First-principles data

We ran PBE on CsBi4Te6 (space group C2/m) and found that its V/N is 38.7 Å^3/atom. As measured, it has a volume of 36.49 Å³/atom (293 K, diffraction). We ran r2SCAN0 on TlAgTe2 (space group I-4m2, #119) and found that its V/N is 29.4 Å^3/atom. When TlAgTe2 (I-4m2) is measured, the volume is 29.23 Å³/atom (diffraction). When cotunnite-type calcium hydride (space group Pnma, #62) is calculated with HSE06, the heat of formation is -0.61 eV/atom. In experiments on it, the formation enthalpy is -181.5 kJ/mol (orthorhombic). We ran HSE06+D3 on HgCl (space group I4/mmm) and found that its highest Γ-point phonon frequency including LO-TO splitting is 289 1/cm. When tetragonal barium tungstate is calculated with revPBE (remark: the highest polar mode's), the transverse optical phonon frequency at the Γ point is 776 1/cm. When spinel cadmium chromium selenide (space group Fd-3m, #227) (r2SCAN-optimized structure) is calculated with r2SCANh, the computed band gap is 1.35 eV. When it is measured, the band gap is 1.3 eV (spinel, 298 K, approximate). We ran revPBE on SiB6 (silicon hexaboride) (space group Pm-3m, #221) and found that its V/N is 10.2 Å^3/atom. Measurements on it find a volume of 10.06 Å³/atom (diffraction). When YPtSb (space group F-43m) is calculated with r2SCANh, the unit-cell parameter a is 6.569 Å. Experiment gives it a = 6.532 Å (powder). When apatite calcium fluoride phosphate is calculated with BLYP, the bulk modulus B0 is 75 GPa. Measurements on it find a bulk modulus of 94 GPa (fluorapatite, mineral, ultrasonic). We ran B3LYP on KVO3 (space group Pbcm) and found that its computed band gap is 4.96 eV. In the lab, it shows a band gap of 3.1 eV (powder, 295 K, diffuse reflectance). We ran PBE+U on orthorhombic indium vanadate and found that its unit-cell parameter a is 5.795 Å, its lattice parameter b is 8.703 Å and its lattice parameter c is 6.740 Å. Measurements on it find a = 5.758, b = 8.53, c = 6.587 Å (powder X-ray diffraction, on the paper's own axes). We ran r2SCAN0 on BaCuB2O5 (space group C2) and found that its heat of formation is -2.51 eV/atom.